Calculated properties

Q: What does WC give for a substitutional Sc impurity at the Pt site (Sc_Pt) in cubic PtN2 (Pa-3, No. 205) (substituted fraction x = 1/8)?
A: The calculated widest band gap in the vicinity of the Fermi level is 0.544 eV and the calculated highest occupied to lowest unoccupied eigenvalue gap is 0.000 eV.

Q: What does DD-RSH-CAM give for a substitutional Bi impurity at the Te site (Bi_Te) (next to 6 Li and 3 Na) in hexagonal NaLiTe (P-62m, No. 189) (5.56% Bi substitution) (remark: doubtful: the k-mesh, or the interpolation on it, may be too coarse)?
A: The calculated widest band gap in the vicinity of the Fermi level is 2.005 eV.

Q: What does hybrid DFT (HSE06) give for S substituting for Se in RbAg3Se2 (P-3m1) (1 in 12)?
A: The calculated widest band gap in the vicinity of the Fermi level is 2.582 eV and the calculated highest occupied to lowest unoccupied eigenvalue gap is 2.582 eV.

Task: estimate the TASK result for rhombohedral Al5PAsSb3 (R3m, No. 160).
Answer: calculated widest band gap in the vicinity of the Fermi level 1.613 eV and calculated highest occupied to lowest unoccupied eigenvalue gap 1.613 eV

Task: estimate the MS-PBEl result for orthorhombic BaHgSe2 (Pmc21, No. 26).
Answer: calculated widest band gap in the vicinity of the Fermi level 1.100 eV and calculated highest occupied to lowest unoccupied eigenvalue gap 1.100 eV
As measured, it has a band gap of 1.56 eV (optical diffuse reflectance spectroscopy).

Task: estimate the DFT (PBEsol) result for a neutral Cs vacancy (V_Cs) (6-fold site) in tetragonal Cs3GeF7 (P4/mbm, No. 127) (calculated in a cell of 44 atoms).
Answer: calculated widest band gap in the vicinity of the Fermi level 5.543 eV and calculated highest occupied to lowest unoccupied eigenvalue gap 0.000 eV

Task: estimate the PBE0 result for monoclinic Ba2SiS4 (P21/m, No. 11).
Answer: calculated widest band gap in the vicinity of the Fermi level 4.860 eV and calculated highest occupied to lowest unoccupied eigenvalue gap 4.860 eV

Q: What does vdW-DF3-opt1 give for a substitutional Hg impurity at the Ag site (Hg_Ag) in triclinic AgCN4H4 (P-1, No. 2) (substituted fraction x = 1/4)?
A: The calculated widest band gap in the vicinity of the Fermi level is 1.807 eV and the calculated highest occupied to lowest unoccupied eigenvalue gap is 0.000 eV.

Q: What does hybrid DFT (HSE06) give for P substituting for S in MgCu2SiS2Se2 (C2) (1 in 8)?
A: The calculated widest band gap in the vicinity of the Fermi level is 2.011 eV and the calculated highest occupied to lowest unoccupied eigenvalue gap is 0.000 eV.

Task: estimate the HSE12 result for a substitutional S impurity at the Te site (S_Te) in orthorhombic SiTe (Cmc21, No. 36) (8.33% S substitution).
Answer: calculated widest band gap in the vicinity of the Fermi level 1.284 eV and calculated highest occupied to lowest unoccupied eigenvalue gap 1.284 eV
Experimentally, undoped SiTe (amorphous) has an optical gap of 1.24 eV (mobility edge to mobility edge transition, pump-probe reflectivity).

Q: What does DFT-LDA give for 21R-SiC (R3m)?
A: The calculated widest band gap in the vicinity of the Fermi level is 1.808 eV and the calculated highest occupied to lowest unoccupied eigenvalue gap is 1.808 eV.
Measurements on it find a band gap of 2.86 eV (21R, 4.2 K, indirect, exciton gap (exciton binding energy not added)).

Task: estimate the DFT (PBEsol) result for Cl substituting for S in Cd5STe4 (I-4m2) (1 in 5).
Answer: calculated widest band gap in the vicinity of the Fermi level 0.525 eV and calculated highest occupied to lowest unoccupied eigenvalue gap 0.000 eV